Computed values

| formula | symmetry | case | method | remark | result | expt. |
|---|---|---|---|---|---|---|
| MgAu3 | I4/mmm | (114) surface | r2SCAN | - | work function 4.67 eV | - |
| CdClHS | P63mc | - | r2SCAN+rVV10 | - | mass per unit volume 3.74 g cm⁻³; decomposition energy (negative if stable) 48 meV atom⁻¹; atomisation energy per atom 2.77 eV per atom | - |
| As2HfO5 | Pbcn | (101) slab | r2SCAN | - | surface formation energy 0.45 J m-2 | - |
| B2C4KN2 | P-6m2 | - | r2SCAN | - | mass per unit volume 1.48 g cm⁻³; decomposition energy (negative if stable) 29 meV atom⁻¹; atomisation energy per atom 6.53 eV per atom; density of states at the Fermi energy 0.16 per eV per atom | - |
| Ag3Er8Os5 | Pm-3m | - | r2SCAN | - | incompressibility 121 GPa | - |
| AlCoNiSi2 | P3m1 | (11-20) slab | r2SCAN | on (11−20), next to Co | ΔE‡_diss(H2*, r²SCAN) 0.01 eV; H2 dissociation TS energy (r2SCAN) -0.36 eV | - |
| AlAu | C2/m | (100) slab | r2SCAN | - | surface formation energy 0.82 J m-2 | - |
| TiSi2 | Cmmm | - | r2SCAN | - | theoretical electronic band gap 0.00 eV | TiSi2 (Fddd): band gap 0 eV (a metal, no gap) |